First-principles data

1. Bi2O2(SO4) (C2/c), Co_Bi: r2SCAN, against HSE06's band edges defect's donor level, below the conduction-band bottom 3.12 eV, defect's acceptor level, above the valence-band top 1.50 eV, defect's deepest level, from the nearer band edge 1.50 eV
2. alpha-GaPO4: HSE06 computed least direct gap 6.77 eV, density 3.42 g/cm³, energy above competing phases 8 meV/atom [measured: band gap 7.1 eV, density 3.567 g/cm³ (trigonal)]
3. PtB26N27 (P1): r2SCAN+rVV10 formation energy -1.25 eV/atom
4. SrBi3Fe3TiO12 (R3): r2SCAN+U density 7.49 g/cm³, energy above competing phases 17 meV/atom
5. CdInPSe (R3m), start: r²SCAN: G0W0@r2SCAN least direct gap by G0W0 from r2SCAN 1.48 eV, excess of the least direct gap over the band gap by G0W0 from r2SCAN 0.00 eV
6. Zr3Bi (I-4): r2SCAN elongation of the equilibrium shape 1, flatness of the equilibrium shape 1.024, share of the equilibrium shape on its main form of face 31 %, mean surface energy of the equilibrium shape 1.33 J/m², formation energy of a 5 nm particle -0.073 eV per atom, sphericity of the equilibrium shape 0.96
7. Ba8La15CrO32 (R-3m), (10-11) surface: r2SCAN (remark: may be polar) surface energy 1.01 J/m2
8. TiBi2(101) surface (I4/mcm): r2SCAN work function 4.09 eV
9. RaGe2O5 (Cmce): HSE06 least vertical distance from the electrons' band to the next, near its edge, in HSE06, up to 5 eV 0.54 eV
10. clinopyroxene MgGeO3: TASK computed band gap 4.54 eV [measured: MgGeO3 (Pbca): optical gap 5.68 eV (polycrystal, 295 K, diffuse reflectance)]
11. Sc3VO6 (Ia-3): r2SCAN computed band gap 0.98 eV
12. KCu3S2 (C2/m): r2SCAN bulk modulus 50 GPa
13. AlHF2 (C2/c): PBEsol with ACBN0's U's mean U of the most electronegative anion's p shell by ACBN0 12.60 eV
14. ordered LaI0.5Cl2.5 (Pm): HSE06 computed least direct gap 4.68 eV, computed band gap with spin-orbit coupling 4.43 eV
15. ordered Cd0.8Zn0.2Te (R3m), K_Cd: r2SCAN+rVV10, against HSE06's band edges defect's acceptor level, above the valence-band top 0.38 eV, defect's deepest level, from the nearer band edge 0.38 eV
16. LiCa2Pd3(01-12) surface (R-3m): r2SCAN work function 3.01 eV
17. Heusler LiAg2Sn (Fm-3m), (110) surface: r2SCAN work function 4.18 eV
18. Ba2Mg16In (R3m), pH: 7: a Pourbaix diagram (r2SCAN, with tabulated energies of ions and oxides) driving force to decompose in water at pH 7 and 0 V 4.06 eV per atom, share of its atoms other than O and H that dissolve or leave as gas at pH 7 and 0 V 95 %, volume of the solids with oxygen that it turns into at pH 7 and 0 V, over its own 0.1
19. WIr31 (Pm-3m), (110) surface: r2SCAN surface energy 3.00 J/m2
20. Sr2NiGe3 (Fmmm), (110) surface, no spin: r2SCAN work function 3.40 eV
21. Ca16Cr15NbO48 (P-1): r2SCAN+U bulk modulus 192 GPa
22. MgCu5 (R32), N_i: r2SCAN (remark: sensitive to the k-mesh) binding energy of one added N atom -0.97 eV
23. ordered Ga0.5Al0.5P (P-4m2): the study of doping limits (r2SCAN, against HSE06's band edges) n-type doping limit below the conduction-band bottom -0.50 eV, p-type doping limit above the valence-band top -0.26 eV
24. perovskite SrCeO3, ISPIN = 1: r2SCAN formation energy -3.43 eV/atom [measured: SrCeO3 (Pnma): formation enthalpy -3.497 eV/atom (298.15 K, solution calorimetry in HCl + KI)]